Sr₃CaO₄ [Pm3̄m], -0.5% uniaxial strain along [001] | rigid-ion Morse (force field) | volume 16.1 Å³ per atom
Na₂LiH₃I₂ClBr₃ [P1] | DFT-r2SCAN | volume 29.5 Å³ per atom
Cd₃Zn₂Se₂Te₃ [Imm2], +2% biaxial strain in the (010) plane | DFT-r2SCAN | volume 30.5 Å³ per atom
Ca₃SeC₃ [P6̄m2] | DFT-HSE06 | volume 19.0 Å³ per atom
MgLaGa₂ [P4/mmm] | DFT-HSE06 | volume 23.3 Å³ per atom
Ga₄Se₃S₅ [P1], -1.2% biaxial strain in the (001) plane | PET-OMat-S (machine-learned potential) | volume 25.5 Å³ per atom
SrAu₂MgGe [Imm2] | DFT-HSE06 | volume 22.5 Å³ per atom
TePBr [P3m1] | rev-vdW-DF2 | volume 26.5 Å³ per atom
Rh₂CuGa [Fm3̄m] | DFT (LDA) | volume 12.6 Å³ per atom
W6Al2GaC3 [Cm] | DFT-PBEsol | volume 12.9 Å³ per atom
LuAgF₄ [P4/mmm] | DFT-HSE06 | volume 14.2 Å³ per atom
Ti2NbCu6 [P6/mmm] | mBEEF | volume 13.1 Å³ per atom
Mg3Y2La [P4/mmm] | MACE-MPA-0 (machine-learned potential) | volume 28.7 Å³ per atom
B2 TiRu [Pm3̄m] | PET-OMAD-S (machine-learned potential) | volume 14.1 Å³ per atom; vs measured: volume 14.42 Å³/atom (diffraction)
CdZn₃S₂Te₂ [Pm] | DFT-r2SCAN | volume 25.4 Å³ per atom
SrMgAu₂Ga₂ [P3̄m1] | MS0 | volume 21.3 Å³ per atom
Hf₂ZrNi₄Sb₄ [I4̄2m] | DFT-r2SCAN | volume 19.9 Å³ per atom
ZrIrAuAl [F4̄3m] | DFT-PBEsol | volume 16.7 Å³ per atom
LaGa₂Al₂ [Fmmm] | MACE-MPA-0 (machine-learned potential) | volume 20.3 Å³ per atom
LaZnPO [R-3m], -3% uniaxial strain along [11-20] | DFT-r2SCAN | volume 18.2 Å³ per atom
Cu3N [Pm-3m], -1.5% uniaxial strain along [111] | DFT-HSE06 | volume 13.9 Å³ per atom; vs measured: unstrained Cu3N (Pm-3m): volume 13.87 Å³/atom (diffraction)
AgAuZnGeSe4 [I-4] | PET-OMAD-S+D3(BJ) (machine-learned potential) | volume 23.3 Å³ per atom
Mg₂Y₂Cu₂As₃P [Cm] | r²SCAN+D3(BJ) | volume 19.7 Å³ per atom
LiNbO3-type ZnPbO₃ [R3c] | DFT-r2SCAN | volume 12.2 Å³ per atom
InFeB2O6 [R-3], -1% uniaxial strain along [11-20] | DFT-PBEsol (remark: not the ground state) | volume 9.7 Å³ per atom
Lu₄Al₃N₇ [R3m] | PET-OMat-S (machine-learned potential) | volume 11.3 Å³ per atom
Ga₄As₃Bi [P4̄3m] | LAK | volume 26.4 Å³ per atom
BiAsSe₂Te [P2₁/m], at 3 GPa | HSE06+D3(BJ) | volume 24.7 Å³ per atom
MgCd2Te3 [Cmc21] | DFT-r2SCAN | volume 34.8 Å³ per atom
HgZn3S4 [P-43m] | DFT-PBEsol | volume 20.6 Å³ per atom
Hf₂VMoGa₂ [P4̄m2] | WC | volume 16.8 Å³ per atom
Mo₃W₅ [Cmmm] | DFT-HSE06 | volume 15.7 Å³ per atom